BN [P-6m2, #187], (0001) biaxial strain, ε∥ = +4.5%, ε⊥ = 0 by LDA (remark: doubtful) => directionally averaged hole effective mass (harmonic mean) 0.963 mₑ
La8Ni2Cr2O17 [C2, #5] by PBE+U => calculated band gap on the k-point mesh, which may exceed the true gap (0 if below 0.1 eV) 3.00 eV
rutile HfO2, -1.5% equibiaxial strain in (001) by PET-OMat-S (machine-learned potential) => cell volume per atom 12.4 Å³ per atom [measured: unstrained HfO2 (P21/c): volume = 11.53 Å³/atom (diffraction)]
Ge2SbAlTe5 [P3m1, #156], (0001) biaxial strain, ε∥ = +2%, ε⊥ = 0 by r2SCAN0 => calculated band gap 1.09 eV
antifluorite Mg2Pb, +3% uniaxial deformation along [001] by WC+SOC => density of states within about 0.2 eV of the Fermi energy 0.151 states/eV per atom, average Fermi velocity 5.199 10⁵ m/s
α-NaAlO2 [R-3m], -2.4% biaxial strain in the (0001) plane by PBE => electron band mass 0.40 mₑ
bcc Fe, +1% equibiaxial strain in (001) by PET-OMat-S (machine-learned potential) => strain energy Es 1.614 meV atom⁻¹, average in-plane normal stress (+ tensile, − compressive) 2.212 GPa
Be3ZnO4 [Amm2] by PBEsol => directionally averaged hole effective mass (harmonic mean) 1.305 mₑ